Computed values

KNa2AuO2 (Pnnm); DFT-PBE; cell volume per atom: 19 Å³/atom [experiment: volume = 18.71 Å³/atom (diffraction)]
MnAgF4 (No. 2); DFT-PBE; cell volume per atom: 16 Å³/atom
ordered In0.5Al1.5O3 (No. 155); DFT-r2SCAN; cell volume per atom: 9 Å³/atom
PaInCs2O5 (No. 74); DFT-r2SCAN; cell volume per atom: 19 Å³/atom
ZrLaO2N (No. 19); HSE06+D3; cell volume per atom: 14 Å³/atom
SnCa2SrS4 (No. 10); DFT-PBEsol; cell volume per atom: 24 Å³/atom
TcV2TiO8 (No. 12); r²SCAN+U; cell volume per atom: 10 Å³/atom
In2TeSe2 (No. 109); r²SCAN+rVV10; cell volume per atom: 34 Å³/atom
NiCs3S3 (No. 12); DFT-r2SCAN; cell volume per atom: 34 Å³/atom
thallium(I) orthovanadate (No. 186); DFT-r2SCAN; cell volume per atom: 21 Å³/atom
1T-germanium diiodide; r²SCAN+D4; cell volume per atom: 36 Å³/atom [experiment: GeI2 (P-6m2): volume = 32.94 Å³/atom (diffraction)]
SCl5PO (No. 11); r²SCAN+D4; cell volume per atom: 26 Å³/atom
FeNiLiO3 (No. 44); r²SCAN+U; cell volume per atom: 9 Å³/atom
ZnCuPt2 (No. 139); r²SCAN+rVV10; cell volume per atom: 14 Å³/atom
CsGaH4 (F-43m); DFT-r2SCAN; cell volume per atom: 20 Å³/atom
strontium thiogallate (No. 82); r²SCAN+rVV10; cell volume per atom: 24 Å³/atom
Li3Ni2In3O8 (F222); DFT-r2SCAN; cell volume per atom: 10 Å³/atom
NbNaB2O6 (No. 33); DFT-r2SCAN; cell volume per atom: 13 Å³/atom
N4H4Cl4 (No. 2); r²SCAN+rVV10; cell volume per atom: 16 Å³/atom
Co3MnF12 (C2/c); r²SCAN+U; cell volume per atom: 12 Å³/atom
SbOF3 (P-1); r²SCAN+D4; cell volume per atom: 14 Å³/atom
antimony(III) phosphate (No. 11); r²SCAN+D4; cell volume per atom: 14 Å³/atom
TaHfTeI7 (No. 2); r²SCAN+D4; cell volume per atom: 39 Å³/atom
ScBeGe (I41md); DFT-r2SCAN; cell volume per atom: 16 Å³/atom